DFT results

ZrMoSi2 (zirconium molybdenum silicide) (Pmmm) / PET-OMAD-S (machine-learned potential) / cell volume per atom 15.7 Å3/atom
simple cubic Sb / LDA / cell volume per atom 28.4 Å3/atom; vs measured: volume = 31.55 Å³/atom (diffraction)
Ga4As3Bi (Pmm2), (001) biaxial strain, ε = +0.75% / r2SCAN / cell volume per atom 25.0 Å3/atom
ordered NiGe0.375Si0.625 (Cm), -2.4% uniaxial strain parallel to [010] / PET-OMat-S (machine-learned potential) / cell volume per atom 12.7 Å3/atom